V (vanadium) (No. 194) by PBEsol => average volume per atom 13.3 Å³/atom; vs lab value: V (Im-3m): volume 13.72 Å³/atom (diffraction)
Mg3Hg3Se5Te (No. 156) by PET-OMat-S (machine-learned potential) => average volume per atom 29.8 Å³/atom